Calculated properties

Q: What does r2SCAN+rVV10 give for Cs2RuONI5 [Pnma]?
A: The pressure derivative of the average refractive index (dn/dP) is 100.33 10⁻³ per GPa, the max. stress optical coefficient (SOC) is 44.4 per TPa, the maximum M2 (longitudinal acoustic mode) is 262.71 10⁻¹⁵ s³/kg and the maximum Brillouin figure of merit n⁷p²/(ρv) is 1409.6 10⁻⁹ m² s/kg.

Q: What does a learned potential, at 300 K with vibrations, on a structure that the potential relaxed and DFT didn't give for NaCuTe [P-6m2]?
A: The mean atomic volume at T = 300 K from a machine-learned force field with lattice vibrations is 24.97 Å³/atom.
In experiments on NaCuTe (P4/nmm), the volume is 22.73 Å³/atom (diffraction).

Q: What does hybrid DFT (HSE06) give for Ag3CuBr4 [Pm-3m]?
A: The calculated VBM–CBM gap is 1.86 eV.

Q: What does DFT (PBE) give for Th7In9 [Amm2]?
A: The V/N is 28.4 Å³/atom.